mBJ gives rutile-type manganous fluoride (remark: not the ground state) a net magnetization of 1.67 Bohr magnetons per atom.
LDA gives Mg3SeTe2 in Imm2 (remark: doubtful; without LO-TO splitting) a highest optical phonon frequency at Γ of 293 cm⁻¹.
SevenNet-0 (machine-learned potential) predicts that GaAu2Gd2As in P-6m2 has an elastic stiffness coefficient c44 of 19.65 GPa.
r²SCAN predicts that In4Ga4SSe7 in P3m1 (remark: doubtful: it includes the strain energy of another functional's geometry) has a ΔHf of -0.67 eV/atom.
PET-OMat-S (machine-learned potential) predicts that ZrAl2ZnN4 in Pm has a bulk modulus K of 158 GPa.
GGA-PBEsol gives Ga7Te10 in R32 (-1.2% uniaxial strain along [1-100]) a calculated band gap of 0.80 eV.
r2SCAN+rVV10 predicts that vacancy-ordered double perovskite cesium hexaiodoplatinate(IV) ((111) in-plane biaxial strain of +2.4%) (remark: doubtful) has a hole effective mass (harmonic mean over directions) of 0.893 m0.
PET-OMat-S (machine-learned potential) gives MnFePd in Cm (remark: doubtful) a ΔHf of 0.07 eV/atom.
GGA-PBE gives AlGa2Sb3 in I-4m2 a calculated smallest direct gap of 0.155 eV.
GGA-PBE predicts that In4GaSb5 in Cm (-2.4% biaxial strain in the (001) plane) has an atomic volume of 34.2 A^3/atom.
GGA-PBEsol gives antiperovskite GaCr3N a ΔHf of -0.37 eV/atom.
GGA-PBEsol gives AlInSc2N4 in C2/m (+0.8% [100] uniaxial strain) (remark: doubtful) a CBM effective mass of 0.60 m0.
GGA-PBE gives InScBaSi2 in Cmmm ((001) in-plane biaxial strain of +1.2%) a density of states within about 0.2 eV of the Fermi energy of 0.496 states/eV per atom and an average of the two in-plane principal stresses (tension taken as positive) of 0.593 GPa.
r2SCAN+rVV10 predicts that Mn2HfSr3O9 in P4mm has a net magnetization of 0.00 Bohr magnetons per atom.
GGA-PBEsol predicts that RbCuTiN2 in P-4m2 (+3% uniaxial strain along [100], other dimensions held) has a calculated band gap of 0.54 eV.
GGA-PBE gives PdCoFe2 in P4/mmm a net magnetization of 1.93 Bohr magnetons per atom.
GGA-PBEsol gives NaAsNBr in R3m a ΔHf of -0.24 eV/atom.
GGA-PBE predicts that HfGeSi in Fdd2 (at p = 1.5 GPa) has an atomic volume of 16.8 A^3/atom.
vdW-DF-C09 predicts that elemental silicon-XII has a bulk modulus K of 82 GPa. Experiment gives it a bulk modulus of 108 GPa (Si-XII (r8), pressure derivative fixed at 5, compression).
SevenNet-0 (machine-learned potential) gives Ta2VRu3Si3 in Amm2 a lowest optical phonon frequency at Γ (imaginary shown as negative) of 67.66 cm⁻¹.
GGA-PBE predicts that beta-trisilicon tetranitride in P63/m (under biaxial strain of +1.5% in the (0001) plane, other dimensions fixed) has a calculated smallest direct gap of 4.469 eV. Experimentally, unstrained Si3N4 (c (cubic), Fd-3m) has a band gap of 4.8 eV.
GGA-PBEsol gives Pt2Mo-type VNi2 in Immm (+1.5% biaxial strain in the (010) plane) a calculated band gap of 0.00 eV.
GGA-PBE gives CdSnAs2 in R-3m a density of states within about 0.2 eV of the Fermi energy of 0.548 states/eV per atom and a mean Fermi speed of 7.748 10⁵ m/s.
GGA-PBEsol predicts that rutile MoO2 in P42/mnm has an atomic volume of 11.2 A^3/atom. As measured, it has a volume of 11.02 Å³/atom (diffraction).